TaMoSe4, sheet, +1.2% biaxial strain in its plane by PBE -> work function Φ 5.58 eV
PbSb2O6 (space group P-31m), at 3 GPa by HSE06@PBE -> calculated energy band gap 3.03 eV; vs measured: PbSb2O6 (P-31m) at ambient pressure: band gap 3.54 eV (powder, UV-vis diffuse reflectance)
orthorhombic Ge2ZrHfO6 (space group Pmm2, #25) by LAK (remark: doubtful) -> harmonic average of the effective mass of holes over crystal directions 0.776 m₀
AuCoAs2 (space group P-3m1) by WC -> calculated energy band gap 0.00 eV
rhombohedral AlBiFe2O6 (space group R3, #146) by MACE-MPA-0 (machine-learned potential) -> Voigt–Reuss–Hill shear modulus 60.48 GPa, E_Hill 160.6 GPa, elastic constant C11 262.4 GPa, elastic constant C12 128.8 GPa, elastic constant C13 99.34 GPa, elastic constant C33 227.9 GPa
monoclinic Ag2HfWO6 (space group C2, #5) by LDA (remark: doubtful: it includes the strain energy of another functional's geometry) -> E_f -2.07 eV per atom
monoclinic ScCu4In3O8 (space group C2/m, #12), under biaxial strain of +1.6% in the (001) plane, other dimensions fixed by PBE (remark: doubtful) -> harmonic average of the effective mass of holes over crystal directions 3.124 m₀, strain energy per atom 6.298 meV/atom
tetragonal PbSiO4 (space group I-4m2, #119), with the lattice vectors of GeSiO4 by PBEsol -> calculated energy band gap 1.55 eV
orthorhombic MnPdCoNi5 (space group Pmm2, #25) by MACE-MPA-0 (machine-learned potential) -> lowest optical phonon frequency at Γ (imaginary shown as negative) 128.0 1/cm
quartz (SiO2) (space group P3121, #152), biaxially strained by +1.5% in the (0001) plane by rigid-ion Morse (force field) -> strain energy per atom 1.595 meV/atom, average in-plane normal stress (+ tensile, − compressive) 1.313 GPa
orthorhombic MnCu7Sb4 (space group Amm2, #38) by SCAN -> net magnetic moment μ 0.30 μB/atom
GeAs2S2Te2 (space group I-4m2) by PET-MAD-S 1.6 (machine-learned potential) -> lowest optical phonon frequency at Γ (imaginary shown as negative) -175.1 1/cm
orthorhombic TiWAl4 (space group Amm2, #38) by PET-OMAD-S (machine-learned potential) (remark: without LO-TO splitting) -> top zone-centre optical mode 365 1/cm
hexagonal MgZnO2 (space group P-6m2, #187), biaxially strained by -1% in the (10-10) plane by PET-OMAD-S (machine-learned potential) -> volume per atom 11.1 A^3/atom
hexagonal WNbS3Te (space group P-6m2, #187), uniaxial [11-20] strain of -1.6% by PBE+D3(BJ) -> density of states within about 0.4 eV of the Fermi energy 0.384 states/eV per atom, strain energy per atom 2.623 meV/atom, tension-positive uniaxial stress -2.630 GPa
orthorhombic InAlSb2 (space group Pmn21, #31), under biaxial strain of +1.5% in the (100) plane, other dimensions fixed by PBEsol -> strain energy per atom 4.899 meV/atom, average in-plane normal stress (+ tensile, − compressive) 1.604 GPa
rhombohedral BaSrO2 (space group R-3m, #166) by PBE+D3(BJ) -> density of states within about 0.2 eV of the Fermi energy 0.727 states/eV per atom, Fermi-surface average of v_F 1.770 10⁵ m/s
rhombohedral SrSc2ZrO6 (space group R32, #155) by PBEsol -> E_f -3.31 eV per atom
alpha-AlF3 (space group R-3c, #167) by PBE -> elastic constant C33 154.9 GPa, elastic constant C44 59.20 GPa
rhombohedral AgAlOSe (space group R3m, #160) by PBE+D3 -> density of states within about 0.2 eV of the Fermi energy 0.297 states/eV per atom, Fermi-surface average of v_F 8.024 10⁵ m/s
Co6Pd (space group C2/m) by PBEsol -> net magnetic moment μ 1.47 μB/atom
tetragonal CoSn2 (space group I4/mcm, #140) by r2SCAN -> volume per atom 18.0 A^3/atom; vs measured: volume 18.42 Å³/atom (diffraction)
ScInAlN3 (space group P21) by LDA -> total energy with respect to the Cc-ordered phase 0.171 meV/atom
trigonal VSnZrSe6 (space group P3m1, #156) by LDA -> net magnetic moment μ 0.12 μB/atom